Task: estimate the r2SCAN+rVV10 result for Tl2BiInS4 (space group C2/c).
Answer: volume 25.3 Å^3/atom

Task: estimate the r²SCAN result for NaAgLuF5 (sodium silver lutetium fluoride) (space group C222_1).
Answer: volume 14.1 Å^3/atom

Task: estimate the HSE06 result for Li4NCl (space group R-3m).
Answer: volume 12.4 Å^3/atom

Task: estimate the HSE06 result for BeMgP2O7 (space group P1).
Answer: volume 12.7 Å^3/atom

Task: estimate the r²SCAN result for Cs2VP2 (cesium vanadium phosphide) (space group Ibam).
Answer: volume 34.0 Å^3/atom

Q: What does r2SCAN+U give for LiMnFeO4 (lithium manganese iron oxide) (space group Imma)?
A: The volume is 10.1 Å^3/atom.

Task: estimate the r²SCAN result for Li3Sc3Ni2Sn3 intermetallic (space group Imm2).
Answer: volume 17.0 Å^3/atom

When PbO2 (P42/mnm) is measured, the volume is 13.87 Å³/atom (diffraction).
Q: What does GGA-PBE give for PbO2 (lead oxide) (space group P4_2/nmc)?
A: The volume is 13.7 Å^3/atom.

Task: estimate the r2SCAN+rVV10 result for Mg3Ag2C9Cl8 (space group P-3m1).
Answer: volume 17.0 Å^3/atom

In experiments on NiPtF6 (R-3), the volume is 12.00 Å³/atom (diffraction).
Q: What does r²SCAN give for NiPtF6 (nickel platinum fluoride) (space group R-3)?
A: The volume is 11.9 Å^3/atom.

Task: estimate the HSE06 result for LiBC (space group P63/mmc).
Answer: volume 7.5 Å^3/atom

Q: What does r²SCAN give for VRuRhZn intermetallic (space group F-43m)?
A: The volume is 13.2 Å^3/atom.

Q: What does r²SCAN give for CuBe2 intermetallic (space group Fd-3m)?
A: The volume is 8.8 Å^3/atom.

Task: estimate the r²SCAN result for Zn2Ni3GaO8 (zinc nickel gallium oxide) (space group C2/m).
Answer: volume 9.9 Å^3/atom

Q: What does r²SCAN give for TlScO2 (thallium scandium oxide) (space group R-3m)?
A: The volume is 14.6 Å^3/atom.

In experiments on Cr2F5 (C2/c), the volume is 12.87 Å³/atom (diffraction).
Q: What does r2SCAN+rVV10 give for Cr2F5 (chromium fluoride) (space group C2/c)?
A: The volume is 12.4 Å^3/atom.

Task: estimate the r²SCAN result for NaHfTe2 (space group R-3m).
Answer: volume 27.6 Å^3/atom

Task: estimate the r²SCAN result for Nb2Mo2O11 (niobium molybdenum oxide) (space group C2/m).
Answer: volume 13.4 Å^3/atom

As measured, Li3BN2 (P42/mnm) has a volume of 9.45 Å³/atom (diffraction).
Q: What does r²SCAN give for Li3BN2 (space group C2/c)?
A: The volume is 9.2 Å^3/atom.

Q: What does r²SCAN give for Li4PdCdGe2 (lithium palladium cadmium germanide) (space group P-4m2)?
A: The volume is 15.1 Å^3/atom.

Q: What does r²SCAN give for AgBiF9 (space group P1)?
A: The volume is 14.4 Å^3/atom.

Task: estimate the r²SCAN result for RaAg2Si2 (radium silver silicide) (space group I4/mmm).
Answer: volume 22.9 Å^3/atom

Q: What does r2SCAN+rVV10 give for Li3AlS3 (lithium aluminum sulfide) (space group C2/m)?
A: The volume is 17.7 Å^3/atom.

Q: What does r²SCAN give for CsAuHg (space group P4/nmm)?
A: The volume is 35.5 Å^3/atom.

Q: What does r²SCAN give for W11B4P4 (space group P-4m2)?
A: The volume is 13.0 Å^3/atom.

Q: What does r2SCAN+U give for V2O3(OH) (space group Pm)?
A: The volume is 9.1 Å^3/atom.

Q: What does r²SCAN give for FeRa2GeO6 (space group P2_1)?
A: The volume is 18.1 Å^3/atom.

Q: What does r²SCAN give for K2HfIrO6 (potassium hafnium iridium oxide) (space group Fmmm)?
A: The volume is 13.8 Å^3/atom.

As measured, CuGaS2 (I-42d) has a volume of 18.75 Å³/atom (diffraction).
Task: estimate the r²SCAN result for CuGaS2 (copper gallium sulfide) (space group Pmc2_1).
Answer: volume 18.6 Å^3/atom

Task: estimate the r2SCAN+rVV10 result for Mn5Co3Si2 (manganese cobalt silicide) (space group I4_1md).
Answer: volume 11.9 Å^3/atom

Q: What does GGA-PBE give for Cu4TiS4 (space group Cmc21)?
A: The volume is 18.4 Å^3/atom.

Task: estimate the GGA-PBE result for MgSnN2 (magnesium tin nitride) (space group Pna2_1).
Answer: volume 14.3 Å^3/atom